Simulation summary

Formula; Space group; Case; Method; Remark; Result; expt.
ordered Ge0.125Si0.875; I-42m; -1.5% biaxial strain in the (001) plane; GFN1-xTB (tight binding); -; "energy relative to the unstrained cell 4.169 meV/atom; mean in-plane stress, positive in tension -2.028 GPa"; -
Ni2PdIn3; Cmmm; -; DFT (r2SCAN); -; volume 18 Å³/atom; -
Pt3Ag3SnSb; Pmm2; -; SevenNet-l3i5 (machine-learned potential); without LO-TO splitting; highest zone-center phonon frequency 168 cm-1; -
B5AlN6; R3; -; DFT (r2SCAN); -; mean electron effective mass 0.45 m_e; -
ordered HfSnS2.5Se1.5; Pm; -; rev-vdW-DF2; -; volume 24 Å³/atom; -
fresnoite-type Na2VP2O8; -; -; DFT (r2SCAN); -; net magnetic moment 0.1 μB/atom; -
ordered PbS0.5Se0.5; -; nanosheet; DFT (PBEsol); doubtful: the k-points may have missed a band edge, or a crossing of bands; ionization energy 4.5 eV; -
Cu3In; Pm-3m; -; DFT (PBEsol); -; "density 9.316 g/cm³; mean distance to the nearest neighbour 2.680 Å; lattice constant a 3.790 Å; mean distance from the Cu site to its 12 nearest neighbours 2.680 Å"; -
A15 niobium stannide; Pm-3n; at 9 GPa; DFT (r2SCAN); -; density of states within about 0.2 eV of the Fermi level 1.344 states/eV per atom; -
ordered Hf0.5Ti0.5N; P4/mmm; -; DFT (PBE); -; "density of states within about 0.2 eV of the Fermi level 0.418 states/eV per atom; mean Fermi velocity 7.256 10⁵ m/s"; -
MnCrS2Br2; -; nanosheet, on the lattice of CoCrS2Br2; DFT (r2SCAN); -; net magnetic moment 1.2 μB/atom; -
HfSiC2; R3m; -; PET-OMAD-S (machine-learned potential); without LO-TO splitting; highest zone-center phonon frequency 771 cm-1; -
bcc tantalum metal; -; -; DFT (PBEsol); -; volume 18 Å³/atom; volume 18.06 Å³/atom (diffraction)
Pr2VCrO6; P4/mmm; -; SevenNet-0 (machine-learned potential); without LO-TO splitting; highest zone-center phonon frequency 654 cm-1; -
Li2ZrTeO6; R3; +1.6% biaxial strain in the (0001) plane; LDA+SOC; doubtful; hole mass (harmonic mean over directions) 2.112 m_e; -
ordered CdS0.2Te0.8; R3m; -; PET-OMat-S (machine-learned potential); -; formation energy -0.5 eV/atom; -